Benchmark for AgFeP2O7 (P21/c)

Volume
- calculated, r2SCAN+U: 11.96 Å³/atom
- experiment: 11.80 Å³/atom (293 K, diffraction)